## L12 MnPt3 (Pm-3m), under biaxial strain of -1% in the (111) plane
r2SCAN results
net spin moment: 1.2 μ_B/atom
observed: unstrained MnPt3 (Pm-3m): saturation moment per atom 1.01 μB

## Zr3Si4C7 (R3m)
SevenNet-0 (machine-learned potential) results
bulk modulus B: 187 GPa

## ordered PtCd0.5Zn0.5 (Pmmm)
PBEsol results
density of states N(E) averaged over approximately E_F ± 0.2 eV: 0.226 states/eV per atom
Fermi-surface average of v_F: 10.22 10⁵ m/s
G_Hill: 55.74 GPa
Hill-averaged Young's modulus: 151.7 GPa
unscreened plasma energy averaged over polarisation directions: 6.903 eV
product of resistivity and electron mean free path, averaged over directions: 11.78 10⁻¹⁶ Ω m²

## BaSr3Co2Pd2N2 (Fmmm)
r2SCAN results
density of states N(E) averaged over approximately E_F ± 0.2 eV: 0.401 states/eV per atom

## Pb3CGe2 (I-4m2)
LDA results
lowest ω_opt(Γ) (< 0 if imaginary): 32.60 cm-1

## AlBN2 (Pmn21)
HSE06 results
theoretical minimum direct band gap: 5.988 eV

## InGaSSe2 (Cc), -1.5% biaxial strain in the (010) plane
r2SCAN results
strain-induced change in total energy: 2.662 meV/atom
average in-plane stress (σ_xx + σ_yy)/2 (tensile > 0): -1.094 GPa

## Nb4Rh (I4/m)
HISS results
theoretical E_gap: 0.0 eV

## GaAsO3 (R3m)
LDA results
ΔE_f: -1.7 eV per atom

## Rb2VBr4I2 (C2/m)
PBEsol results
theoretical E_gap: 0.0 eV

## Ca2SnGeP4 (I-4)
r2SCAN results
ΔE_f: -0.6 eV per atom

## KHgBiBr3Cl3 (P1)
HSE06 results
theoretical E_gap: 3.7 eV